With revPBE, we obtain for the (110) surface of zinc-blende GaP (F-43m) (3.8 Å film) a CBM depth below vacuum of 3.47 eV. As measured, the (110) surface of GaP (F-43m) has an electron affinity of 3.74 eV ((110) face, photoemission ionisation energy less the band gap).
Calculations on the neutral V_Sc defect in ordered Sc₀.₅In₀.₅N (#123) (32-atom supercell) with PBEsol (remark: doubtful: the moment doesn't fit the electron count, so bands are partly filled on this k-mesh) yield a net spin magnetization integrated over the cell of 2.091 Bohr magnetons and a maximum site-projected spin moment of 0.198 Bohr magnetons.
Calculations on TiH (Fm-3m) with WC yield a density of states N(E) averaged over approximately E_F ± 0.4 eV of 0.876 states/eV per atom.
Calculations on the (101̄0) face of Mg₂ZnO₃ (#164) (film thickness 5.2 Å) with PBEsol yield a specific surface energy of 2.32 J/m².
Calculations on AgIr (#123) with LAK (remark: doubtful) yield a mean atomic volume of 17.3 Å³ per atom.
Calculations on a (110)-oriented film of Cu (copper) (approximately 10 Å thick) with LDA yield a work function φ of 4.49 eV.
Calculations on a sheet of MoSSe (P-3m1) (4 layers) with revPBE yield a CBM depth below vacuum of 4.48 eV.
Calculations on the neutral P_Al defect (3-fold site) in Al₂NP (#156) (36-atom supercell) with PBE+D3 (remark: doubtful) yield a net spin magnetization integrated over the cell of 0.407 Bohr magnetons and a maximum site-projected spin moment of 0.459 Bohr magnetons.